| crystal | symmetry | system | functional | remark | highest optical phonon frequency at Γ [1/cm] | measured |
|---|---|---|---|---|---|---|
| ZrTiFeAl3 intermetallic | No. 160 | - | EAM (force field) | doubtful: it relaxed to a cell whose proportions differ from the given one's by over 8%; without LO-TO splitting | 438 | - |
| Sc2SbAsO6 | R3m | - | MACE-MPA-0 (machine-learned potential) | without LO-TO splitting | 703 | - |
| hafnium sulfide HfS2 | No. 166 | at 1.5 GPa | rev-vdW-DF2 | without LO-TO splitting | 334 | HfS2 (P-3m1) at ambient pressure: highest zone-centre phonon = 336 cm⁻¹ (single crystal, Raman scattering) |
| IrPdCuAl intermetallic | No. 216 | - | MACE-MPA-0 (machine-learned potential) | without LO-TO splitting | 257 | - |
| Ca2OTe | No. 122 | on the lattice of Cd2OTe | r²SCAN | without LO-TO splitting | 515 | - |
| RbNaTeCl6 | No. 149 | -1.2% uniaxial strain along [1-100] | r²SCAN+D3(BJ) | without LO-TO splitting | 282 | - |
| Cd2GaBiO6 | R3 | - | MACE-MPA-0 (machine-learned potential) | without LO-TO splitting | 577 | - |
| ordered Ba0.5Ca0.5Te | No. 160 | - | r²SCAN | without LO-TO splitting | 194 | - |
| Ba2GeO4 | No. 70 | - | HSE06 | without LO-TO splitting | 740 | - |
| Ti2NiAu intermetallic | No. 99 | - | HSE06 | without LO-TO splitting | 314 | - |
| In2CuAu intermetallic | No. 38 | - | HSE06 | without LO-TO splitting | 145 | - |
| PbGe2F6 | No. 12 | - | PET-MAD-S 1.6 (machine-learned potential) | without LO-TO splitting | 535 | - |
| strontium copper germanide SrCuGe2 | No. 166 | - | MACE-MPA-0 (machine-learned potential) | without LO-TO splitting | 178 | - |
| beryllium selenide BeSe | No. 129 | - | r²SCAN+D3(BJ) | without LO-TO splitting | 619 | BeSe (F-43m): highest zone-centre phonon = 501 cm⁻¹ (film, Raman scattering) |
| silver mercury selenide Ag2HgSe4 | No. 88 | - | r²SCAN | without LO-TO splitting | 218 | - |
| Ni3Zn3Si | R-3m | - | HISS | without LO-TO splitting | 313 | - |
| NiCu2In4 intermetallic | No. 166 | - | GGA-PBEsol | without LO-TO splitting | 244 | - |
| Y2Fe4Si3Ge | No. 38 | -2.4% biaxial strain in the (001) plane | PET-OMat-S (machine-learned potential) | without LO-TO splitting | 418 | - |
| TaAu5 | P4/mmm | - | HSE06 | without LO-TO splitting | 167 | - |
| In7Sn2 intermetallic | No. 162 | -0.8% biaxial strain in the (11-20) plane | GGA-PBEsol | without LO-TO splitting | 109 | - |
| Pb2TeCl2 | No. 166 | - | r²SCAN+rVV10 | without LO-TO splitting | 177 | - |
| ordered Zr0.25Ti0.75S2 | No. 166 | at 6 GPa | PET-OMat-S (machine-learned potential) | without LO-TO splitting | 384 | - |
| ordered Ba0.25Ca0.75Si2 | No. 155 | - | PET-MAD-S 1.6 (machine-learned potential) | without LO-TO splitting | 438 | - |
| Ba2AuIn3 intermetallic | No. 8 | +3% biaxial strain in the (001) plane | CHGNet 0.3.0 (machine-learned potential) | without LO-TO splitting | 69 | - |